RS-DDH predicts that CaPbSe₂ [No. 166] has a calculated energy band gap of 2.00 eV.
DFT-HSE06 gives InAl₂P₂Bi [No. 8] a calculated energy band gap of 1.13 eV.
DFT-PBEsol gives TlNaAg₂Se₂ [No. 164] a calculated energy band gap of 0.00 eV.
DFT-HSE06 predicts that Ti₃RhAl₃Sn₂ [No. 189] (lattice parameters set to Sc₃RhAl₃Sn₂ values) has a calculated energy band gap of 0.00 eV.
AM05 gives Ta₅NbC₄ [No. 83] a calculated energy band gap of 0.00 eV.
DFT (LDA) predicts that In₅Ni [No. 123] (lattice parameters set to Mg₅Ni values) has a calculated energy band gap of 0.00 eV.
sX-LDA gives RbBeP [No. 194] (lattice parameters set to KBeP values) a calculated energy band gap of 1.22 eV.
DFT-HSE06 gives L12 TaRh₃ [No. 221] ([110]–[001] shear strain: +6.75%) a calculated energy band gap of 0.00 eV.
CAM-B3LYP gives Rb₂TeCl₄I₂ [No. 139] (under 4.5 GPa) a calculated energy band gap of 4.04 eV.
DFT-HSE06 predicts that ZnSnAs2 [P-4m2] has a calculated energy band gap of 0.44 eV. As measured, ZnSnAs2 (sphalerite) has a band gap of 0.7 eV (298 K, approximate, high-temperature form).
HSE12s+SOC predicts that Al₅BiAs₂Se₃ [No. 25] has a calculated energy band gap of 1.03 eV.
DFT-HSE06 predicts that RbH [R3m] (on the lattice of CsH) has a calculated energy band gap of 3.72 eV. Measurements on unstrained RbH (Fm-3m) find a band gap of 4.91 eV (powder, optical transmission).
HSE12s predicts that Au₃Si [No. 194] has a calculated energy band gap of 0.00 eV.
DFT-HSE06 gives Ga₂S₂Te [No. 109] (uniaxially strained by -3% along [100]) a calculated energy band gap of 2.93 eV.
PBEsol+DMFT predicts that La₂Ni₂Sn [No. 71] has a calculated energy band gap of 0.00 eV.
DD-r2SCANH predicts that LiZnAs [No. 36] has a calculated energy band gap of 1.35 eV. Measurements on LiZnAs (F-43m) find a band gap of 1.51 eV.